First-principles data

Ti3Sn3S2O2 in C2 by PBE -> net magnetization 0.12 μ_B/atom
W₂V₂Se₃Te₅ in P3m1, FM by rev-vdW-DF2 -> net magnetization 0.13 μ_B/atom
FeAg in P4/mmm by PBE -> net magnetization 1.43 μ_B/atom
Fe₃Co₃Pt₂ in Pmmm, +2.25% strain along [100], no Poisson relaxation by PBEsol -> net magnetization 1.78 μ_B/atom
In₂FeNiO₆ in C2/c by PBE+U -> net magnetization 0.60 μ_B/atom
Sr₂TiRuO₆ in P4/mmm by revPBE (remark: doubtful) -> net magnetization 0.06 μ_B/atom
Mn2PAs in Pmn21, +1.5% biaxial strain in the (001) plane by PBEsol -> net magnetization 0.77 μ_B/atom
Ti₃VO₈ in C2/m, +3% strain along [010], no Poisson relaxation by PBEsol -> net magnetization 0.08 μ_B/atom
CaNi₂SiO₆ in Cc by PBE+U -> net magnetization 0.00 μ_B/atom
MnCrF₅ in C2/c by r²SCAN -> net magnetization 1.14 μ_B/atom
cubic Laves phase GdNi₂ by LDA -> net magnetization 0.00 μ_B/atom [observed: saturation moment per atom 2.307 μB (magnetization)]
Cr₃NaN in P-4m2 by r²SCAN -> net magnetization 0.00 μ_B/atom